DFT results

We ran GFN1-xTB (tight binding) on Co2NiSi6 in P-3m1 (-2.4% biaxial strain in the (0001) plane) (remark: without LO-TO splitting) and found that its maximum zone-center phonon frequency (no LO-TO splitting) is 389 cm⁻¹. When ZnSnCl6 in R-3 is calculated with DFT (PBE) (remark: without LO-TO splitting), the maximum zone-center phonon frequency (no LO-TO splitting) is 288 cm⁻¹. When Ga4Te2SeS in P3m1 is calculated with PET-OMat-S+D3(BJ) (machine-learned potential) (remark: without LO-TO splitting), the maximum zone-center phonon frequency (no LO-TO splitting) is 297 cm⁻¹. When a 2D sheet of Bi2S3 (bismuth sulfide) is calculated with DFT (PBEsol) (remark: without LO-TO splitting), the maximum zone-center phonon frequency (no LO-TO splitting) is 289 cm⁻¹. When Mg2TiO4 (magnesium titanium oxide) in Fd-3m (using the Mg2SiO4 cell parameters) is calculated with DFT (PBEsol) (remark: without LO-TO splitting), the maximum zone-center phonon frequency (no LO-TO splitting) is 861 cm⁻¹. As measured, unstrained Mg2TiO4 (alloy, Fd-3m) has a highest zone-centre phonon of 728 cm⁻¹ (Raman spectroscopy). We ran DFT (PBEsol) on LaRu2Ge2 in I4/mmm (+1% biaxial strain in the (110) plane) (remark: without LO-TO splitting) and found that its maximum zone-center phonon frequency (no LO-TO splitting) is 286 cm⁻¹. When PbSi3C3Sn in P3m1 is calculated with SevenNet-l3i5 (machine-learned potential) (remark: doubtful: it relaxed to a cell whose proportions differ from the given one's by over 8%; without LO-TO splitting), the maximum zone-center phonon frequency (no LO-TO splitting) is 727 cm⁻¹. We ran DFT (PBEsol) on β-brass (CuZn) in Pm-3m (remark: without LO-TO splitting) and found that its maximum zone-center phonon frequency (no LO-TO splitting) is 210 cm⁻¹. When Ba2AgSb (barium silver antimonide) in Fm-3m (biaxially strained by +1% in the (110) plane) is calculated with PBE+D3(BJ) (remark: without LO-TO splitting), the maximum zone-center phonon frequency (no LO-TO splitting) is 97 cm⁻¹. We ran vdW-DF2 on ordered Ca0.5Sr0.5O2 in I422 (+3% uniaxial deformation along [001], cell otherwise fixed) (remark: without LO-TO splitting) and found that its maximum zone-center phonon frequency (no LO-TO splitting) is 722 cm⁻¹. We ran PET-OMAD-S (machine-learned potential) on ZnAl2 in P-3m1 (-1% biaxial strain in the (0001) plane) (remark: without LO-TO splitting) and found that its maximum zone-center phonon frequency (no LO-TO splitting) is 279 cm⁻¹. When Pb2SSe in R-3m (+4.5% shear strain between [1-100] and [0001]) is calculated with DFT (PBE) (remark: without LO-TO splitting), the maximum zone-center phonon frequency (no LO-TO splitting) is 191 cm⁻¹. When Cd4P2Se in P-6m2 is calculated with PET-OMAD-S (machine-learned potential) (remark: without LO-TO splitting), the maximum zone-center phonon frequency (no LO-TO splitting) is 342 cm⁻¹. When MoWP2As2 in Cm is calculated with PET-OMAD-S (machine-learned potential) (remark: without LO-TO splitting), the maximum zone-center phonon frequency (no LO-TO splitting) is 428 cm⁻¹. We ran DFT (PBEsol) on LiTaO3 in R-3c (-2.25% uniaxial strain along [1-100], other dimensions held) (remark: without LO-TO splitting) and found that its maximum zone-center phonon frequency (no LO-TO splitting) is 918 cm⁻¹. When YPdScO4 (yttrium palladium scandium oxide) in I4mm is calculated with MACE-MPA-0 (machine-learned potential) (remark: without LO-TO splitting), the maximum zone-center phonon frequency (no LO-TO splitting) is 693 cm⁻¹. We ran DFT (PBE) on intermetallic Ni2PdSn in Fm-3m (remark: without LO-TO splitting) and found that its maximum zone-center phonon frequency (no LO-TO splitting) is 209 cm⁻¹. We ran DFT (PBEsol) on Y2ScInN4 (yttrium scandium indium nitride) in R3m (biaxially strained by -4.5% in the (0001) plane) (remark: without LO-TO splitting) and found that its maximum zone-center phonon frequency (no LO-TO splitting) is 638 cm⁻¹. We ran DFT (PBEsol) on tetragonal perovskite TiBaO3 (using the PbTiO3 cell parameters) (remark: without LO-TO splitting) and found that its maximum zone-center phonon frequency (no LO-TO splitting) is 568 cm⁻¹. As measured, unstrained TiBaO3 (P4mm) has a highest zone-centre phonon of 515 cm⁻¹ (single crystal, Raman). We ran DFT (PBE) on ScGaAlN3 (scandium gallium aluminum nitride) in Imm2 (ε_biax = +2% in the (001) plane, all other strains zero) (remark: without LO-TO splitting) and found that its maximum zone-center phonon frequency (no LO-TO splitting) is 591 cm⁻¹. When Cd2SeTe in P-4m2 (+3% biaxial strain in the (001) plane) is calculated with optB88-vdW (remark: without LO-TO splitting), the maximum zone-center phonon frequency (no LO-TO splitting) is 156 cm⁻¹. We ran GFN1-xTB (tight binding) on ordered Si0.5Ge0.5 in R-3m (biaxially strained by +2% in the (10-10) plane) (remark: without LO-TO splitting) and found that its maximum zone-center phonon frequency (no LO-TO splitting) is 421 cm⁻¹. Experimentally, Si0.5Ge0.5 (diamond-type random alloy, Fd-3m) has a highest zone-centre phonon of 490 cm⁻¹ (film, 300 K, Raman scattering). When NbSiC2 in P6_3mc is calculated with PET-OMat-S (machine-learned potential) (remark: without LO-TO splitting), the maximum zone-center phonon frequency (no LO-TO splitting) is 708 cm⁻¹. We ran r2SCAN meta-GGA on CaC2-type BaO2 (remark: without LO-TO splitting) and found that its maximum zone-center phonon frequency (no LO-TO splitting) is 911 cm⁻¹. Experiment gives it a highest zone-centre phonon of 843 cm⁻¹ (powder, Raman). We ran PET-MAD-S 1.6 (machine-learned potential) on a sheet of BiAs3Se2Te4 (on the lattice of BiSb3Se2Te4) (remark: without LO-TO splitting) and found that its maximum zone-center phonon frequency (no LO-TO splitting) is 202 cm⁻¹. When SrAs2O6 in P-31m (under an applied pressure of 8 GPa) is calculated with PET-OMat-S (machine-learned potential) (remark: without LO-TO splitting), the maximum zone-center phonon frequency (no LO-TO splitting) is 751 cm⁻¹. We ran CHGNet 0.3.0 (machine-learned potential) on cuprite Cu2O (remark: without LO-TO splitting) and found that its maximum zone-center phonon frequency (no LO-TO splitting) is 518 cm⁻¹. As measured, it has a highest zone-centre phonon of 605 cm⁻¹ (cuprite, single crystal, infrared reflectance with Kramers-Kronig transformation). We ran MACE-MPA-0 (machine-learned potential) on WTiCAl in R3m (remark: without LO-TO splitting) and found that its maximum zone-center phonon frequency (no LO-TO splitting) is 617 cm⁻¹. We ran DFT (PBE) on ScAlO3 (scandium aluminum oxide) in R3m (remark: without LO-TO splitting) and found that its maximum zone-center phonon frequency (no LO-TO splitting) is 658 cm⁻¹. When rhombohedral Sb in R-3m (biaxially strained by +1% in the (0001) plane) is calculated with DFT (PBEsol) (remark: without LO-TO splitting), the maximum zone-center phonon frequency (no LO-TO splitting) is 134 cm⁻¹. Experiment gives unstrained Sb (rhombohedral beta-phase (grey arsenic type), R-3m) a highest zone-centre phonon of 149.2 cm⁻¹ (Raman spectroscopy). We ran PET-OMat-S+D3(BJ) (machine-learned potential) on Zn2CdO3 (zinc cadmium oxide) in Cmc2_1 (ε_biax = +3% in the (001) plane, all other strains zero) (remark: without LO-TO splitting) and found that its maximum zone-center phonon frequency (no LO-TO splitting) is 473 cm⁻¹. We ran PET-MAD-S 1.6 (machine-learned potential) on PbBi2Te4 in I-4m2 (remark: without LO-TO splitting) and found that its maximum zone-center phonon frequency (no LO-TO splitting) is 115 cm⁻¹.